{"formula": "monoclinic nitrogen (N)", "sg": "C2/c", "case": "P = 6 GPa", "xc": "rVV10", "remark": "without LO-TO splitting", "highest-frequency Γ mode without LO–TO splitting [cm-1]": 2327, "measured": "N2 (Pa-3) at ambient pressure: highest zone-centre phonon = 2328 cm⁻¹ (Raman)"}